WC predicts that Hg2Sr2PAs (space group P-6m2, No. 187) has a ΔHf of -0.6 eV per atom.
PBEsol gives Pd2InAl (space group Fm-3m) a lowest zone-center optical phonon frequency (negative if imaginary) of 108.1 cm⁻¹ and an electronic mean free path at room temperature of 10.03 nm.
MS0 gives K2ThAu2Te4 (space group C2/m) a ΔHf of -0.9 eV per atom.
PBEsol predicts that Ga3InPSbAs2 (space group Pmm2, No. 25) has an isotropic aggregate VP of 4.617 km s⁻¹, a transverse wave speed cT in a polycrystalline solid of 2.637 km s⁻¹ and a ΘD (elastic) of 299.7 K.
r2SCAN gives AlNi5 (space group Cmmm, No. 65) a maximum first-shell bond length around nickel of 2.502 Å.
LDA predicts that LiTiPdGa (space group F-43m) has a lowest zone-center optical phonon frequency (negative if imaginary) of 191.1 cm⁻¹.
r2SCAN gives Ba3FeBi2O9 (space group P-3m1) (at 3 GPa) a relative change in volume ΔV/V0 of -2.148 %.
HSE06 predicts that Bi4O7 (space group P-1, No. 2) ((100) biaxial strain, ε = -1.5%) has a calculated band gap of 2.1 eV. In the lab, unstrained Bi4O7 (P-1) shows a band gap of 1.89 eV (optical gap quoted from earlier work).